{"compound": "Ag6InSn", "space_group": "P-6m2", "method": "mTASK", "calculated energy band gap [eV]": 0.00}
{"compound": "Cs2NaMnH6", "space_group": "P-3m1, no. 164", "system": "+1.5% (0001) biaxial strain", "method": "GGA-PBEsol", "remark": "doubtful: the gap is so narrow that the bands may be crossed or inverted", "calculated energy band gap [eV]": 0.03}
{"compound": "B20 PtAl", "experiment": "band gap 0 eV (cubic chiral B20 (FeSi type), metallic, no gap)", "method": "HSEsol", "calculated energy band gap [eV]": 0.00}
{"compound": "Al3In3P2N3Sb", "space_group": "Pmm2", "system": "+1% biaxial strain in the (100) plane", "method": "HSE06", "calculated energy band gap [eV]": 0.00}
{"compound": "GeI3", "space_group": "R-3, no. 148", "system": "(10-10) biaxial strain, ε∥ = +3%, ε⊥ = 0", "method": "GW (G0W0 from r2SCAN)", "calculated energy band gap [eV]": 4.09}
{"compound": "CaNi2GeSi", "space_group": "P4/nmm, no. 129", "system": "at the lattice parameters of CaPt2GeSi", "method": "rVV10", "calculated energy band gap [eV]": 0.00}
{"compound": "C2H8ClN5O", "space_group": "P-1, no. 2", "system": "under uniaxial strain of -3% in the [001] direction", "method": "r2SCAN+D3(BJ)", "calculated energy band gap [eV]": 4.73}
{"compound": "CrCoPt6", "space_group": "P4mm, no. 99", "system": "-1% (001) biaxial strain", "method": "HSE06", "calculated energy band gap [eV]": 0.00}
{"compound": "CuInSnSe4", "space_group": "Imma", "experiment": "CuInSnSe4 (tetragonal): band gap 0.71 eV", "method": "HSE06", "calculated energy band gap [eV]": 0.51}
{"compound": "ordered In0.5Ga0.5P0.75As0.25", "space_group": "Pm, no. 6", "method": "HSE06@PBE", "calculated energy band gap [eV]": 0.96}
{"compound": "X2-Sc2SiO5", "space_group": "C2/c", "system": "+1.5% biaxial strain in the (001) plane, other dimensions held", "method": "DD-r2SCANH", "calculated energy band gap [eV]": 7.41}
{"compound": "ordered Li0.5Na0.5AlSe2", "space_group": "Pmm2, no. 25", "method": "LDA", "calculated energy band gap [eV]": 1.69}
{"compound": "Cs2PtF6", "space_group": "Fm-3m", "method": "GGA-PBEsol", "calculated energy band gap [eV]": 2.70}
{"compound": "ordered Ba0.5Ca0.5Cu2O3", "space_group": "P21/m, no. 11", "method": "HSE06", "calculated energy band gap [eV]": 0.83}
{"compound": "AgC2N3", "space_group": "Pnma, no. 62", "system": "+1.2% (100) biaxial strain", "method": "GGA-PBEsol", "calculated energy band gap [eV]": 3.28}
{"compound": "W3Au", "space_group": "Pm-3n", "system": "+1.6% uniaxial strain along [111]", "method": "HISS", "calculated energy band gap [eV]": 0.00}
{"compound": "Fe3Co4Ga2", "space_group": "P-3m1, no. 164", "method": "r²SCAN", "calculated energy band gap [eV]": 0.00}
{"compound": "K4Cd4As2BiSb", "space_group": "I4mm, no. 107", "system": "-1.2% (110) biaxial strain", "method": "r²SCAN", "calculated energy band gap [eV]": 0.38}
{"compound": "C2ClNO", "space_group": "P-1", "method": "vdW-DF-C09", "calculated energy band gap [eV]": 3.10}
{"compound": "Pd3Ni13", "space_group": "P-6m2, no. 187", "method": "HSE06", "calculated energy band gap [eV]": 0.00}
{"compound": "PtSeO4", "space_group": "Cmcm, no. 63", "system": "under an applied pressure of 2.5 GPa", "method": "evGW@r2SCAN", "calculated energy band gap [eV]": 1.72}
{"compound": "ZrSeTe", "space_group": "Cm, no. 8", "method": "HSE06+D3(BJ)", "calculated energy band gap [eV]": 0.35}
{"compound": "YbAsO4", "space_group": "I41/amd", "system": "-1.5% uniaxial strain along [001]", "method": "MS2", "remark": "4f levels left out", "calculated energy band gap [eV]": 4.47}
{"compound": "C9H3I2NO2S", "space_group": "C2/c, no. 15", "method": "HSE12", "calculated energy band gap [eV]": 3.89}
{"compound": "Al3S2", "space_group": "R-3m, no. 166", "system": "at the lattice parameters of Al3Se2", "method": "BEEF-vdW", "calculated energy band gap [eV]": 0.00}
{"compound": "La5Ag4Al", "space_group": "P4/mmm", "method": "HSE06", "calculated energy band gap [eV]": 0.00}
{"compound": "anatase TiO2", "space_group": "I41/amd", "experiment": "band gap 3.2 eV (anatase, bulk)", "method": "r²SCAN", "calculated energy band gap [eV]": 2.53}
{"compound": "Co2Ni3Pt5Cu6", "space_group": "P1, no. 1", "system": "P1 atomic arrangement with 47% mixed pairs", "method": "HSE06", "calculated energy band gap [eV]": 0.00}
{"compound": "Sr2CaPBi", "space_group": "P4/mmm", "system": "at 6 GPa", "method": "r²SCAN", "calculated energy band gap [eV]": 0.46}
{"compound": "Ti3AuIn2", "space_group": "P4/mmm", "method": "optB88-vdW", "calculated energy band gap [eV]": 0.00}
{"compound": "CaRhS3", "space_group": "Cmcm, no. 63", "method": "GGA-PBEsol", "calculated energy band gap [eV]": 0.00}
{"compound": "CdAsP", "space_group": "C2, no. 5", "system": "under an applied pressure of 1.5 GPa", "method": "r²SCAN", "calculated energy band gap [eV]": 0.00}